Experimentally, CaTaNO2 (orthorhombic perovskite, Pnma) has a band gap of 2.4 eV (powder, diffuse reflectance).
Task: estimate the hybrid DFT (HSE06) result for CaTaNO2 (P4mm).
Answer: calculated bandgap energy 3.47 eV

Q: What does HSEsol give for VBSe (R-3m) (on the lattice of NbBSe)?
A: The calculated bandgap energy is 0.00 eV.